Calculated properties

At the EAM (force field) level, L12 Pd<sub>3</sub>Ti (uniaxial [111] strain of -2.4%) shows an E<sub>strain</sub> of 4.313 meV atom⁻¹ and a σ (uniaxial, tension positive) of -3.713 GPa.
According to revTPSS, rhombohedral As<sub>2</sub>Ga<sub>4</sub>NP (R3m) (P = 2.5 GPa) has a computed band-gap energy of 0.00 eV.
At the SCAN+rVV10 level, tetragonal BaIrNiSi<sub>2</sub> (I-4m2) (in the unit cell of BaPtIrSi<sub>2</sub>) shows a density of states N(E) averaged over approximately E<sub>F</sub> ± 0.2 eV of 0.505 states/eV per atom.
At the PET-OMat-S (machine-learned potential) level, monoclinic Cu<sub>7</sub>Sn<sub>3</sub> (C2/m) (uniaxial [001] strain of -1.5%) shows an E<sub>strain</sub> of 0.399 meV atom⁻¹ and a σ (uniaxial, tension positive) of -0.594 GPa.
According to TM, monoclinic O<sub>8</sub>Pb<sub>3</sub>Sb<sub>2</sub> (C2/m) has a harmonic mean of the directional hole effective masses of 1.381 m₀.
According to ωB97X, monoclinic CO<sub>2</sub> (carbon dioxide) (C2/m) has a computed direct gap E<sub>g</sub>,dir of 13.79 eV.
At the MACE-MPA-0 (machine-learned potential) level, orthorhombic C<sub>4</sub>Hf<sub>5</sub>P (Immm) shows a volume per atom of 13.5 Å³ per atom.
According to PBE0, β-Zn2V2O7 (C2/m) has a computed band-gap energy of 4.19 eV.
At the HSE06 level, tetragonal Cu<sub>5</sub>InZn<sub>4</sub> (P4/mmm) (uniaxial [110] strain of -0.8%) shows a density of states N(E) averaged over approximately E<sub>F</sub> ± 0.2 eV of 0.193 states/eV per atom, an E<sub>strain</sub> of 0.331 meV atom⁻¹ and a σ (uniaxial, tension positive) of -1.116 GPa.
According to PBEsol, cubic Cl<sub>6</sub>Cs<sub>2</sub>NaYb (Fm-3m) (ε<sub>biax</sub> = -1.2% in the (001) plane) (remark: 4f levels left out) has an E<sub>strain</sub> of 1.656 meV atom⁻¹ and an average in-plane stress (tensile positive) of -0.655 GPa.
At the r²SCAN+SOC level, Heusler CuNi<sub>2</sub>Sn (uniaxial [110] strain of +2%) shows a computed band-gap energy of 0.00 eV.
According to rev-vdW-DF2, tetragonal NaHSe (sodium hydroselenide) (P4/nmm) has a m<sub>e</sub>* of 0.32 m₀.
At the optPBE-vdW level, Gd9ZnGa2 (Cmmm) (remark: doubtful: it includes the strain energy of another functional's geometry) shows a ΔE<sub>f</sub> of -0.23 eV per atom.
According to PET-OMAD-S (machine-learned potential), orthorhombic ordered W<sub>0.5</sub>Mo<sub>0.5</sub>S<sub>2</sub> (Pmma) (remark: doubtful: it includes the strain energy of another functional's geometry) has an energy difference ΔE with respect to the P-6m2 arrangement having 0% dissimilar-atom pairs of -3.484 meV atom⁻¹.
At the r2SCAN level, Zr5MoCu2 (I4/mmm) shows a density of 7.464 g cm⁻³, an average distance from each atom to its closest neighbor of 2.885 angstrom, a unit-cell parameter a of 4.804 angstrom, a lattice parameter c of 13.09 angstrom and an average Zr-site bond length (14 nearest neighbors) of 3.102 angstrom.
At the rev-vdW-DF2 level, Sb4O2S2TeSe (P-1) (P-1 order with 67% unlike pairs) shows a ΔE<sub>f</sub> of -0.66 eV per atom.
According to vdW-DF-cx, La2Ag3Au (Pmm2) has a ΔE<sub>f</sub> of -0.39 eV per atom.
According to MS0, SrPdAl (P-62m) has a density of states N(E) averaged over approximately E<sub>F</sub> ± 0.2 eV of 0.540 states/eV per atom.
According to PBEsol, rhombohedral AgAl<sub>4</sub>Au<sub>3</sub>O<sub>8</sub> (R-3m) has a volume per atom of 11.0 Å³ per atom.
When TaB2 (P6/mmm) is measured, the volume is 8.90 Å³/atom (diffraction). At the PBEsol level, hexagonal tantalum diboride shows a volume per atom of 9.1 Å³ per atom.
According to HSE06, orthorhombic ordered Hg<sub>0.6</sub>Zn<sub>0.4</sub>Se<sub>0.4</sub>Te<sub>0.6</sub> (Imm2) (in the unit cell of Cd<sub>3</sub>Zn<sub>2</sub>Se<sub>2</sub>Te<sub>3</sub>) has a computed direct gap E<sub>g</sub>,dir of 0.363 eV.
At the N12 level, tetragonal C<sub>3</sub>Si<sub>5</sub> (P-4m2) (P = 3 GPa) shows a volume per atom of 10.9 Å³ per atom.
According to SCAN, triclinic As<sub>2</sub>O<sub>2</sub>S (P1) (ordering with P1 symmetry, 56% of pairs unlike) (remark: doubtful: it includes the strain energy of another functional's geometry) has a total-energy difference E − E(ordered C2) of -24.23 meV atom⁻¹.
According to PBEsol, orthorhombic Hg<sub>2</sub>MgMn<sub>2</sub>Te<sub>5</sub> (Imm2) (in the unit cell of MgCd<sub>2</sub>Hg<sub>2</sub>Te<sub>5</sub>) has a net spin moment of 1.00 μB per atom.
At the r2SCAN level, rhombohedral Ba<sub>3</sub>Cr<sub>2</sub>O<sub>8</sub> (barium chromate(V)) (R-3m) ((10-10) plane strained biaxially by +2.25%, remaining dimensions unchanged) shows an average distance from each atom to its closest neighbor of 1.934 angstrom, a shortest Ba–neighbor distance in the first coordination shell of 2.673 angstrom and a maximum first-shell bond length around barium of 2.985 angstrom.
At the r2SCAN level, rhombohedral ordered Ba<sub>0.8</sub>Ca<sub>0.2</sub>Te (R-3m) (ε<sub>biax</sub> = +1.5% in the (0001) plane) shows a volume per atom of 42.2 Å³ per atom.
At the WC level, trigonal Al<sub>4</sub>As<sub>5</sub>BiIn<sub>2</sub> (P3m1) (remark: doubtful: it includes the strain energy of another functional's geometry) shows a ΔE<sub>f</sub> of -0.23 eV per atom.
According to PET-OMat-S (machine-learned potential), Mn2CuAu3 (Cmmm) (remark: doubtful: it relaxed to a cell whose proportions differ from the given one's by over 8%) has a θ<sub>D</sub> from elastic constants of 206.0 K.
At the r²SCAN0 level, C7H4BrNS (P21, #4) shows a computed direct gap E<sub>g</sub>,dir of 4.309 eV.
At the r2SCAN level, OsBi6O12 (R-3) (at 12 GPa) shows a volume per atom of 13.8 Å³ per atom.
At the SCAN+rVV10 level, trigonal NbS<sub>8</sub>WZr<sub>2</sub> (P3m1) (P = 0.5 GPa) shows a computed band-gap energy of 0.00 eV.
At the r2SCAN level, BeHg3S4 (P-43m) (at 1 GPa) shows an onset energy of strong light absorption (abs. coeff. 10/μm) of 2.375 eV, a reflectance R at λ = 589 nm of 26.23 %, a real refractive index (589 nm) of 3.055, an extinction coefficient κ (λ = 589 nm) of 0.348, a real refractive index (193 nm) of 2.311 and an extinction coefficient κ (λ = 193 nm) of 1.506.